Computed values

Crystal & Space group & Case & lab value & Method & Remark & Result \\
\hline
CuZnSi₂O₆ & #146 & - & - & DFT (PBEsol) & - & mean atomic volume 9.0 A^3/atom \\
SiCO₄ & #4 & biaxial ε_∥ = +2.4%, (001) plane & - & DFT (PBEsol) & - & lattice constant a 4.585 angstrom; lattice parameter b 4.371 angstrom; unit-cell parameter c 6.146 angstrom; ρ 2.806 g cm⁻³; mean distance to the closest neighbouring atom 1.455 angstrom; minimum first-shell coordination distance d_min of O 1.371 angstrom \\
strontium tin oxide Sr₃Sn₂O₇ & #139 & - & - & DFT (PBEsol) & - & directionally averaged hole effective mass (harmonic mean) 1.261 m0 \\
tin silicide Sn₂Si & #74 & - & - & vdW-DF & - & mean atomic volume 32.6 A^3/atom \\
ordered ZnSe₀.₅Te₀.₅ & #160 & - & - & DFT (PBEsol) & without LO-TO splitting & maximum zone-center phonon frequency (no LO-TO splitting) 214 1/cm \\
copper bismuth antimonide Cu₂BiSb & #187 & biaxial ε_∥ = -2%, (0001) plane & - & PET-OMAD-S (machine-learned potential) & - & mean atomic volume 19.4 A^3/atom \\
MgI₂O₆ & #4 & - & - & MACE-MPA-0+D3(BJ) (machine-learned potential) & - & mean atomic volume 14.5 A^3/atom \\
Si₇C & #156 & uniaxially strained by -0.8% along [112̄0] & - & rev-vdW-DF2 & - & electronic density of states at the Fermi level N(E_F) 0.068 states/eV per atom \\
Mn-Pt compound MnPt₃ & #123 & - & MnPt3 (Pm-3m): volume = 14.83 Å³/atom (diffraction) & MACE-MPA-0 (machine-learned potential) & not the ground state & mean atomic volume 15.2 A^3/atom \\
indium gallium oxide InGaO₃ & #161 & - & InGaO3 (P63/mmc): volume = 11.42 Å³/atom (diffraction) & DFT (PBEsol) & - & mean atomic volume 11.0 A^3/atom \\
Ag₂H₂OSe & #6 & shear strain of +1.5% between the [010] and [100] directions & - & HSE06+D3(BJ) & doubtful: the step to a band edge, which was taken from another method's bands, may not hold here & calculated band-gap energy 0.52 eV \\
HgMg₅Se₂Te₄ & #156 & - & - & PET-OMat-S (machine-learned potential) & - & formation energy per atom -0.83 eV/atom \\
ordered Hg₀.₇₅Zn₀.₂₅Se₀.₅Te₀.₂₅S₀.₂₅ & #6 & biaxial ε_∥ = +2%, (001) plane & - & AM05 & - & mean atomic volume 29.0 A^3/atom \\
delta-GaSe & P63mc & - & volume = 24.41 Å³/atom (diffraction) & RPBE+D3 & - & mean atomic volume 25.5 A^3/atom \\
ZrZn3 & Fm-3m & - & - & DFT (PBE) & - & v_t (polycrystal) 2.000 km s⁻¹; Debye characteristic temperature from elastic data 263.7 K \\
strontium scandium titanium oxide SrSc₂TiO₆ & #155 & - & - & rigid-ion Morse (force field) & without LO-TO splitting & maximum zone-center phonon frequency (no LO-TO splitting) 839 1/cm \\
Fe-Pt-Ni compound Fe₄PtNi₃ & #123 & - & - & DFT (PBEsol) & - & mean atomic volume 11.5 A^3/atom \\
Mo-Co compound Mo₂Co & #225 & - & - & DFT (PBEsol) & - & lattice constant a 5.671 angstrom; ρ 9.133 g cm⁻³; mean distance to the closest neighbouring atom 2.456 angstrom; minimum first-shell coordination distance d_min of Co 2.456 angstrom; largest Co–ligand distance in the first coordination shell 2.456 angstrom \\
barium strontium tin oxide Ba₂SrSn₃O₉ & #10 & cell parameters taken from Ba₂SrTi₃O₉ & - & DFT (PBEsol) & doubtful & directionally averaged hole effective mass (harmonic mean) 1.165 m0 \\
lithium vanadium fluoride LiVF₄ & #109 & - & - & DFT (PBEsol) & - & maximum site-projected spin moment 1.871 μB \\
Au-Cu-Sn-Bi compound AuCu₅Sn₄Bi₂ & #8 & - & - & PET-OMAD-S (machine-learned potential) & - & arithmetic mean of the Voigt and Reuss shear moduli 29.57 GPa; VRH-averaged elastic modulus E 79.27 GPa; Hill-averaged Poisson ratio 0.340; isotropic aggregate V_P 3.526 km s⁻¹; v_t (polycrystal) 1.735 km s⁻¹; Debye characteristic temperature from elastic data 214.3 K \\
trigonal Te & - & uniaxially strained by -1.5% along [11̄00] & unstrained Te (P3121): band gap = 0.32 eV (300 K, direct) & DFT (LDA) & doubtful: the gap is so narrow that the bands may be crossed or inverted & calculated smallest direct gap 0.029 eV \\
TiCoGa5 & P4/mmm & at 12 GPa & - & DFT (PBE) & - & change in cell volume -8.518 % \\
Ga3AsSb2 & I-4m2 & - & - & DFT (LDA) & - & mean atomic volume 25.9 A^3/atom \\